Computed values

We ran RPBE on VO2(B) [C2/m] (+1.6% (001) biaxial strain) and found that its magnetization M is 0.3 Bohr magnetons per atom. When InAl2Ga3N3P3 [P31m] is calculated with PET-MAD-S 1.6 (machine-learned potential), the min. optical phonon freq. at Γ (imag. as negative) is 97.32 cm-1. We ran PET-OMat-S (machine-learned potential) on AlGa7Sb8 [P-4m2] and found that its min. optical phonon freq. at Γ (imag. as negative) is 32.25 cm-1. In the lab, unstrained MoO3 (Pnma) shows a volume of 12.69 Å³/atom (diffraction). When MoO3-II (+1.6% axial strain in the [010] direction) is calculated with LDA, the atomic volume is 12 Å^3/atom. When MgGe2SnTe5 [P3m1] (-1.5% axial strain in the [0001] direction) is calculated with rev-vdW-DF2, the electronic DOS in a window of about ±0.2 eV centered on the Fermi energy is 0.583 states/eV per atom, the ΔE vs. the undeformed cell is 0.642 meV/atom and the uniaxial normal stress (compression negative) is -0.552 GPa. We ran LDA on HfWS4 [P-6m2] (keeping the WVS4 lattice) and found that its electronic DOS in a window of about ±0.2 eV centered on the Fermi energy is 0.184 states/eV per atom. We ran PBE on InGa3O6 [Cm] (+3% biaxial strain in the (001) plane) and found that its maximum first-shell bond length around gallium is 2.194 angstrom and its relative change in the (001) interplanar spacing is -1.657 %. In the lab, C (Fd-3m) shows a volume of 5.67 Å³/atom (283 K, diffraction). When body-centered tetragonal C is calculated with SevenNet-0 (machine-learned potential), the atomic volume is 6 Å^3/atom. We ran LDA on Al2PAs [R3m] and found that its atomic volume is 21 Å^3/atom. We ran PBE on NdLaH6 [R-3m] (uniaxial strain ∥ [11-20]: -3%, transverse dimensions constant) and found that its magnetization M is 0.4 Bohr magnetons per atom. When Cd5S2SeTe2 [R3m] (-1% (0001) biaxial strain) is calculated with PBEsol, the theoretical electronic band gap is 0.0 eV. When YGaIn2N4 [Cm] is calculated with PET-OMat-S (machine-learned potential), the min. optical phonon freq. at Γ (imag. as negative) is 88.79 cm-1. When MoOF2 [P4/mmm] (pressure: 3 GPa) is calculated with revPBE, the electronic DOS in a window of about ±0.2 eV centered on the Fermi energy is 0.697 states/eV per atom and the ⟨v_F⟩ is 4.056 10⁵ m/s. When Ni3Ag3Mn2 [P-4m2] is calculated with LDA, the atomic volume is 13 Å^3/atom. When MoW7 [C2/m] (-1.6% axial strain in the [010] direction) is calculated with SevenNet-l3i5 (machine-learned potential), the ΔE vs. the undeformed cell is 3.095 meV/atom and the uniaxial normal stress (compression negative) is -3.816 GPa. We ran PET-OMat-S (machine-learned potential) on TiWAl [P-6m2] and found that its ΔE_f is 0.0 eV per atom. When WS2 [P-3m1] is calculated with rSCAN, the electronic DOS in a window of about ±0.2 eV centered on the Fermi energy is 0.352 states/eV per atom and the ⟨v_F⟩ is 4.704 10⁵ m/s. We ran PBE on MoZr2VN4 [P4mm] and found that its magnetization M is 0.1 Bohr magnetons per atom. When Zn6S5Te [P3m1] is calculated with HSE06@PBE, the theoretical minimum direct band gap is 1.027 eV. When GeBiSbS4 [I-4m2] is calculated with PW91, the min. optical phonon freq. at Γ (imag. as negative) is -146.5 cm-1. We ran HSE06@PBE on Al3Ga2Sb5 [Imm2] (-2.25% (100) biaxial strain) and found that its theoretical electronic band gap is 1.1 eV. When TiGeO4 [Cmmm] (+1% (010) biaxial strain, out-of-plane dimension fixed) is calculated with r²SCAN, the theoretical electronic band gap is 1.7 eV. We ran PET-OMat-S (machine-learned potential) on Pb2Si3C3Sn2 [R3m] (remark: doubtful: it includes the strain energy of another functional's geometry) and found that its ΔE_f is 0.4 eV per atom. When NbMo3N4 [P-3m1] is calculated with r2SCAN+rVV10, the electronic DOS in a window of about ±0.4 eV centered on the Fermi energy is 0.436 states/eV per atom.